Calculated properties

GGA-PBEsol run on CuMnSnSe4 (space group No. 74), neutral copper monovacancy (V(Cu)), 28-atom supercell, referenced to the pure elements finished: defect formation energy = 0.2 eV
r²SCAN run on BaPd5Ga2 (space group Immm), (010) surface, 10.6 Å film finished: mean distance to the nearest neighbour = 2.573 Å, distance between the film's outermost nuclei = 9.623 Å, shortest distance between two atoms = 2.411 Å
r²SCAN run on (110) Y2NiZn surface (space group No. 123), film 9.7 angstroms in thickness finished: mean distance to the nearest neighbour = 2.778 Å, distance between the film's outermost nuclei = 7.457 Å, shortest distance between two atoms = 2.670 Å
HSE03 run on (100) TiNiGe2 surface (space group No. 129), film 7.4 angstroms in thickness finished: work function = 4.4 eV
HISS run on YSc3Ge8 (space group No. 21) finished: computed band gap = 0.0 eV
GGA-PBEsol run on Rh2AgAuP4O16 (space group No. 12) (remark: doubtful: the cell and its end members may not have kept one structure) finished: energy of mixing from RhAgP2O8 and RhAuP2O8 in the C2/m structure = -1.068 meV/atom
MS-B86bl run on (110) Mg2RhAu surface (space group No. 123), film 11.4 angstroms in thickness finished: density of states within about 0.2 eV of the Fermi level = 0.366 states/eV per atom
r²SCAN run on IrAl3 (space group Pnma) (remark: doubtful: it relaxed to a cell whose proportions differ from the given one's by over 8%) finished: density of states within about 0.4 eV of the Fermi level = 0.190 states/eV per atom
HSE run on (010) SrCaZnAs2 surface (space group No. 36), film 8.2 angstroms in thickness finished: electron affinity = 1.9 eV
HSE run on sigma-Ni2P2O7 (space group No. 14), neutral phosphorus monovacancy (V(P)), supercell size: 44 atoms (remark: not the ground state) finished: computed gap between filled and empty levels = 1.018 eV, net spin moment of the cell = 17 μB, largest spin moment on one atom = 1.806 μB
GGA-PBEsol run on Pd2Ag5 (space group No. 15) finished: lowest optical phonon at the zone centre (negative if imaginary) = 73.99 cm⁻¹
r²SCAN run on ScWO4 (space group Cmmm), (010) surface, 10.4 Å film finished: work function = 4.2 eV
GGA-PBEsol run on GdCo2B2C (space group I4/mmm), (100) surface, 3.5 Å film finished: mean distance to the nearest neighbour = 1.781 Å, distance between the film's outermost nuclei = 1.829 Å, shortest distance between two atoms = 1.469 Å
r²SCAN run on Sr2Ru2As2N (space group No. 12), phosphorus substitutional on arsenic (P(As)), 1-in-8 replacement finished: lattice constant a = 11.49 Å, lattice constant b = 4.000 Å, lattice constant c = 7.196 Å, mean distance from the doped site to its 3 nearest neighbours = 2.329 Å, change in volume per atom = -0.787 %
PET-OMat-S (machine-learned potential) run on RuNi6Zn (space group P4/mmm), neutral Zn vacancy, 32-atom cell, from the pure elements finished: defect formation energy = 2.2 eV
r²SCAN run on Ir5Al6 (space group No. 12), tin substitutional on aluminum (Sn(Al)) (12-fold site), 1-in-18 replacement finished: lattice constant a = 7.244 Å, lattice constant b = 12.78 Å, lattice constant c = 4.236 Å, mean distance from the doped site to its 12 nearest neighbours = 2.836 Å, change in volume per atom = 1.364 %
r²SCAN run on BaZn3Ga (space group I4mm), neutral Ga vacancy, 25-atom cell, from the pure elements finished: defect formation energy = 1.0 eV
r2SCAN+D3(BJ) run on Li3Al2GaO6 (space group No. 8) finished: mean electron mass = 0.41 m_e
PET-OMat-S+D3(BJ) (machine-learned potential) run on Cs2HfBr5I (space group I4mm) finished: bulk modulus = 12 GPa
GGA-PBEsol run on Ti3Fe4Ga (space group No. 123) finished: lattice constant a = 2.914 Å, lattice constant c = 11.46 Å, density = 7.448 g/cm³, mean distance to the nearest neighbour = 2.495 Å, shortest distance between two atoms = 2.479 Å
AM05 run on MnNi3 (space group No. 194), cobalt substitutional on manganese (Co(Mn)), 1-in-6 replacement (remark: doubtful: it includes the strain energy of another functional's geometry) finished: substitution energy = 0.0 eV
HSE run on Ca3Pt7Cu2 (space group No. 12), neutral copper-on-calcium antisite (Cu(Ca)) (16-fold site), 36-atom supercell, referenced to the pure elements (remark: doubtful: it includes the strain energy of another functional's geometry) finished: defect formation energy = 2.9 eV
GGA-PBEsol run on Co2NiCu (space group No. 119) finished: volume = 11 Å³/atom
LDA (VWN) run on Co3PtPd2 (space group No. 156), zinc substitutional on palladium (Zn(Pd)) (site 1 of 2), doped with 25% zinc finished: density of states within about 0.4 eV of the Fermi level = 1.100 states/eV per atom, spin polarisation near the Fermi level = -57.41 %, net spin moment of the cell = 11.53 μB, largest spin moment on one atom = 1.922 μB
r2SCAN+SOC run on (100) Nb3WMo2 surface (space group No. 65), film 6.8 angstroms in thickness finished: density of states within about 0.2 eV of the Fermi level = 1.087 states/eV per atom
r²SCAN run on SrSe2 (space group No. 15), phosphorus substitutional on selenium (P(Se)), 1-in-16 replacement finished: mean distance from the doped site to its nearest neighbour = 2.243 Å, change in volume per atom = 0.772 %
HSE run on Cd3Zn2S5 (space group C2), (100) surface, 4.5 Å film finished: surface energy = 0.7 J/m2
LDA run on Y4AlS3 (space group No. 65), indium substitutional on aluminum (In(Al)), 1-in-4 replacement (remark: doubtful: it includes the strain energy of another functional's geometry) finished: substitution energy = -0.1 eV
SevenNet-l3i5 (machine-learned potential) run on wurtzite-stannite Li2CdGeS4 finished: volume = 22 Å³/atom; vs measured: volume 21.10 Å³/atom (296 K, diffraction)
GGA-PBEsol run on C40 TaSi2 (space group No. 181), lanthanum substitutional on tantalum (La(Ta)), 1-in-18 replacement finished: density of states within about 0.4 eV of the Fermi level = 0.299 states/eV per atom
r²SCAN run on La9Ga4 (space group No. 87) finished: density of states within about 0.4 eV of the Fermi level = 0.941 states/eV per atom
LDA+SOC run on BeZnSe2, (010)-oriented slab, film thickness ~8 Å, {110}-oriented with respect to the parent cubic axes, Te in place of the outermost Se finished: computed band gap = 1.3 eV